Calculated properties

compound; symmetry; case; lab value; functional; remark; volume [Å³ per atom]
tetragonal Pd5PbSb; P4/mmm, No. 123; -; -; BEEF-vdW; -; 18.8
fcc metallic silver; -; biaxial ε∥ = -0.75%, (110) plane; unstrained Ag (Fm-3m): volume 16.87 Å³/atom (diffraction); SCC-DFTB (tight binding); -; 19.2
cinnabar-type mercury monoxide; -; biaxial ε∥ = -0.75%, (10-10) plane; unstrained HgO (Imm2): volume 16.13 Å³/atom (diffraction); r2SCAN+D3(BJ); -; 16.1
cubic Ca6Y2O; Fm-3m, No. 225; -; -; r2SCAN; -; 33.6
rhombohedral Ca2MgRhO6; R-3, No. 148; biaxial ε∥ = -3.6%, (0001) plane; -; PET-OMat-S (machine-learned potential); not the ground state; 11.4
monoclinic Rh2Pt4In7Sn; Pm, No. 6; -; -; PBEsol; -; 20.5
hexagonal Mg4Nb2O9; P63/m, No. 176; -; Mg4Nb2O9 (P-3c1): volume 10.79 Å³/atom (diffraction); r2SCAN; -; 11.0
wurtzite-kesterite CZSiS; -; biaxial ε∥ = -4.5%, (001) plane; unstrained Cu2ZnSiS4 (Pmn21): volume 18.26 Å³/atom (296 K, diffraction); r2SCAN; -; 17.1
orthorhombic Ag7Cu; Fmmm, No. 69; -; -; r2SCAN; -; 16.6
tetragonal barium tungsten oxide; -; biaxial ε∥ = +1%, (100) plane; -; SevenNet-0 (machine-learned potential); -; 17.8
trigonal Ca2PbCl6; P-31c, No. 163; -; -; r2SCAN+D3(BJ); -; 28.6
tetragonal ZnAl2SnN4; I-42m, No. 121; -; -; HSE06; -; 11.8
monoclinic Au5In; P2/m, No. 10; -; -; BEEF-vdW; -; 19.3
CdSnSeTe; P3m1; -; -; LDA; -; 30.6
orthorhombic PbZnSe2; Pmc21, No. 26; -; -; PBEsol; -; 29.0
orthorhombic Ga4NP2As; Pmm2, No. 25; -; -; HSE06; -; 18.3
Ba3Zn2O5; Immm; -; -; r2SCAN; -; 16.9
cubic tetramanganese nitride (Mn4N); Pm-3m, No. 221; -; volume 11.57 Å³/atom (diffraction); LDA; -; 9.7
rhombohedral MgCd2ZnTe4; R3m, No. 160; biaxial ε∥ = -0.75%, (0001) plane; -; PBEsol; -; 32.1
monoclinic Hf2TiS4Se2; Cm, No. 8; biaxial ε∥ = -0.5%, (001) plane; -; r2SCAN+D3(BJ); -; 22.0
rhombohedral KTlI2; R-3m, No. 166; external pressure of 6 GPa; -; N12; -; 34.3
monoclinic CsTaAs2O8; C2/m, No. 12; -; -; PBEsol; -; 18.0
U3O8; Cmmm; -; U3O8 (C222): volume 15.08 Å³/atom (diffraction); r2SCAN; -; 15.3
orthorhombic HMnOI; Cmc21, No. 36; -; -; PBEsol; -; 15.9